Compound; Space group; Case; Method; Remark; Result; measured
Mg2Ga2PN; #74; -; BEEF-vdW; -; formation energy -0.3 eV/atom; -
alpha-Li2O; -; biaxial ε_∥ = +2.4%, (110) plane; DFT (PBEsol); without LO-TO splitting; highest zone-center phonon frequency 526 cm-1; unstrained Li2O (antifluorite, Fm-3m): highest zone-centre phonon = 520 cm⁻¹ (powder, Raman spectroscopy)